Calculated properties

We ran r2SCAN+rVV10 on MgBeSn2As4 [I-4, #82] and found that its largest phonon frequency in the Brillouin zone is 494 cm^-1, its highest Γ-point LO phonon wavenumber is 494 cm^-1, its mean phonon frequency is 204 cm^-1, its equivalent Debye temperature for the first phonon frequency moment is 392 K, its maximum phonon gap is 107 cm^-1 and its ZPE is 38.0 meV atom⁻¹.
When NaTlO2 [R-3m] is calculated with r2SCAN, the largest phonon frequency in the Brillouin zone is 468 cm^-1, the highest Γ-point LO phonon wavenumber is 468 cm^-1, the mean phonon frequency is 244 cm^-1, the equivalent Debye temperature for the first phonon frequency moment is 469 K, the maximum phonon gap is 0 cm^-1 and the ZPE is 45.5 meV atom⁻¹.
When cubic BAs [F-43m] is calculated with r2SCAN, the largest phonon frequency in the Brillouin zone is 737 cm^-1, the highest Γ-point LO phonon wavenumber is 699 cm^-1, the mean phonon frequency is 439 cm^-1, the equivalent Debye temperature for the first phonon frequency moment is 843 K, the maximum phonon gap is 296 cm^-1 and the ZPE is 81.7 meV atom⁻¹. As measured, BAs (F-43m) has a zone-centre LO phonon of 714 cm⁻¹ (zinc blende, Raman scattering) and a Debye temperature of 668 K (single crystal, calorimetric, low-temperature heat capacity).
When MnPdO4 [C2/m, #12] is calculated with r2SCAN+U+rVV10, the largest phonon frequency in the Brillouin zone is 658 cm^-1, the highest Γ-point LO phonon wavenumber is 658 cm^-1, the mean phonon frequency is 430 cm^-1, the equivalent Debye temperature for the first phonon frequency moment is 826 K, the maximum phonon gap is 7 cm^-1 and the ZPE is 80.0 meV atom⁻¹.
When RbEu2F8 [C2/m] is calculated with r2SCAN (remark: may be too low, without LO-TO splitting), the largest phonon frequency in the Brillouin zone is 422 cm^-1.
When Na6MnO4 [P63mc, #186] is calculated with r2SCAN+U, the largest phonon frequency in the Brillouin zone is 550 cm^-1, the highest Γ-point LO phonon wavenumber is 546 cm^-1, the mean phonon frequency is 241 cm^-1, the equivalent Debye temperature for the first phonon frequency moment is 463 K, the maximum phonon gap is 49 cm^-1 and the ZPE is 44.9 meV atom⁻¹.
When dichlorobis(hydrazine)manganese(II) [C2/m, #12] is calculated with r2SCAN+rVV10, the largest phonon frequency in the Brillouin zone is 3475 cm^-1, the highest Γ-point LO phonon wavenumber is 3475 cm^-1, the mean phonon frequency is 1152 cm^-1, the equivalent Debye temperature for the first phonon frequency moment is 2209 K, the maximum phonon gap is 1691 cm^-1 and the ZPE is 214.2 meV atom⁻¹.
We ran r2SCAN on AlTa2O6 [P42/mnm, #136] and found that its largest phonon frequency in the Brillouin zone is 834 cm^-1, its mean phonon frequency is 398 cm^-1, its equivalent Debye temperature for the first phonon frequency moment is 763 K, its maximum phonon gap is 17 cm^-1, its ZPE is 73.9 meV atom⁻¹ and its constant-volume specific heat (Cv, 298 K) is 0.337 J/g·K.
When calcium dioxide [Immm, #71] is calculated with r2SCAN, the largest phonon frequency in the Brillouin zone is 903 cm^-1, the mean phonon frequency is 329 cm^-1, the equivalent Debye temperature for the first phonon frequency moment is 631 K, the maximum phonon gap is 381 cm^-1, the ZPE is 61.1 meV atom⁻¹ and the constant-volume specific heat (Cv, 298 K) is 0.835 J/g·K.
When CrWO3 [P21/c, #14] is calculated with r2SCAN+U, the largest phonon frequency in the Brillouin zone is 707 cm^-1, the highest Γ-point LO phonon wavenumber is 707 cm^-1, the mean phonon frequency is 361 cm^-1, the equivalent Debye temperature for the first phonon frequency moment is 692 K, the maximum phonon gap is 35 cm^-1 and the ZPE is 67.1 meV atom⁻¹.
When CaNi2O4 [P2/c, #13] is calculated with r2SCAN+U, the largest phonon frequency in the Brillouin zone is 673 cm^-1, the highest Γ-point LO phonon wavenumber is 673 cm^-1, the mean phonon frequency is 374 cm^-1, the equivalent Debye temperature for the first phonon frequency moment is 717 K, the maximum phonon gap is 0 cm^-1 and the ZPE is 69.6 meV atom⁻¹.
We ran r2SCAN on kukharenkoite-(La) (Ba2La(CO3)3F) and found that its largest phonon frequency in the Brillouin zone is 1552 cm^-1, its highest Γ-point LO phonon wavenumber is 1552 cm^-1, its mean phonon frequency is 498 cm^-1, its equivalent Debye temperature for the first phonon frequency moment is 956 K, its maximum phonon gap is 344 cm^-1 and its ZPE is 92.6 meV atom⁻¹.
When Ag3Co(CN)6 [P-31m] is calculated with r2SCAN, the largest phonon frequency in the Brillouin zone is 2266 cm^-1, the mean phonon frequency is 527 cm^-1, the equivalent Debye temperature for the first phonon frequency moment is 1011 K, the maximum phonon gap is 1619 cm^-1, the ZPE is 98.0 meV atom⁻¹ and the constant-volume specific heat (Cv, 298 K) is 0.533 J/g·K.
We ran r2SCAN+rVV10 on AuAsSe [Pca21, #29] and found that its largest phonon frequency in the Brillouin zone is 263 cm^-1, its highest Γ-point LO phonon wavenumber is 261 cm^-1, its mean phonon frequency is 146 cm^-1, its equivalent Debye temperature for the first phonon frequency moment is 281 K, its maximum phonon gap is 33 cm^-1 and its ZPE is 27.2 meV atom⁻¹.
When Ca3IrO6 [R-3, #148] is calculated with r2SCAN, the largest phonon frequency in the Brillouin zone is 729 cm^-1, the mean phonon frequency is 342 cm^-1, the equivalent Debye temperature for the first phonon frequency moment is 656 K, the maximum phonon gap is 86 cm^-1, the ZPE is 63.6 meV atom⁻¹ and the constant-volume specific heat (Cv, 298 K) is 0.479 J/g·K.
When BaCaMg2Si2 [P-3m1, #164] is calculated with r2SCAN, the largest phonon frequency in the Brillouin zone is 316 cm^-1, the mean phonon frequency is 180 cm^-1, the equivalent Debye temperature for the first phonon frequency moment is 345 K, the maximum phonon gap is 0 cm^-1, the ZPE is 33.4 meV atom⁻¹ and the constant-volume specific heat (Cv, 298 K) is 0.493 J/g·K.
When RbVBr3 [P63cm, #185] is calculated with r2SCAN+U+rVV10, the largest phonon frequency in the Brillouin zone is 260 cm^-1, the highest Γ-point LO phonon wavenumber is 258 cm^-1, the mean phonon frequency is 114 cm^-1, the equivalent Debye temperature for the first phonon frequency moment is 219 K, the maximum phonon gap is 36 cm^-1 and the ZPE is 21.2 meV atom⁻¹.
When Ba4PaRu3O12 [Cm, #8] is calculated with r2SCAN (remark: has imaginary modes; may be too low, without LO-TO splitting), the largest phonon frequency in the Brillouin zone is 776 cm^-1.
When NiGa2Cl8 [C2/c, #15] is calculated with r2SCAN+U+rVV10, the largest phonon frequency in the Brillouin zone is 435 cm^-1, the highest Γ-point LO phonon wavenumber is 435 cm^-1, the mean phonon frequency is 187 cm^-1, the equivalent Debye temperature for the first phonon frequency moment is 359 K, the maximum phonon gap is 75 cm^-1 and the ZPE is 34.8 meV atom⁻¹.
We ran r2SCAN on LaY(AsO4)2 [I-4] and found that its largest phonon frequency in the Brillouin zone is 886 cm^-1, its highest Γ-point LO phonon wavenumber is 886 cm^-1, its mean phonon frequency is 387 cm^-1, its equivalent Debye temperature for the first phonon frequency moment is 743 K, its maximum phonon gap is 223 cm^-1 and its ZPE is 72.0 meV atom⁻¹.
When ordered NiSe0.5S0.5 [Cmm2, #35] is calculated with r2SCAN, the largest phonon frequency in the Brillouin zone is 340 cm^-1, the mean phonon frequency is 194 cm^-1, the equivalent Debye temperature for the first phonon frequency moment is 372 K, the maximum phonon gap is 38 cm^-1, the ZPE is 36.0 meV atom⁻¹ and the constant-volume specific heat (Cv, 298 K) is 0.400 J/g·K.
When Ag3PdSc3O8 [C2/m] is calculated with r2SCAN, the largest phonon frequency in the Brillouin zone is 643 cm^-1, the highest Γ-point LO phonon wavenumber is 643 cm^-1, the mean phonon frequency is 328 cm^-1, the equivalent Debye temperature for the first phonon frequency moment is 629 K, the maximum phonon gap is 0 cm^-1 and the ZPE is 61.0 meV atom⁻¹.
We ran r2SCAN+rVV10 on phosphonium bromide [P4/nmm, #129] and found that its largest phonon frequency in the Brillouin zone is 2484 cm^-1, its highest Γ-point LO phonon wavenumber is 2484 cm^-1, its mean phonon frequency is 916 cm^-1, its equivalent Debye temperature for the first phonon frequency moment is 1758 K, its maximum phonon gap is 1257 cm^-1 and its ZPE is 170.4 meV atom⁻¹.
When Sr2MnTaO6 [P21/c, #14] is calculated with r2SCAN+U, the largest phonon frequency in the Brillouin zone is 843 cm^-1, the mean phonon frequency is 315 cm^-1, the equivalent Debye temperature for the first phonon frequency moment is 605 K, the maximum phonon gap is 47 cm^-1, the ZPE is 58.6 meV atom⁻¹ and the constant-volume specific heat (Cv, 298 K) is 0.395 J/g·K.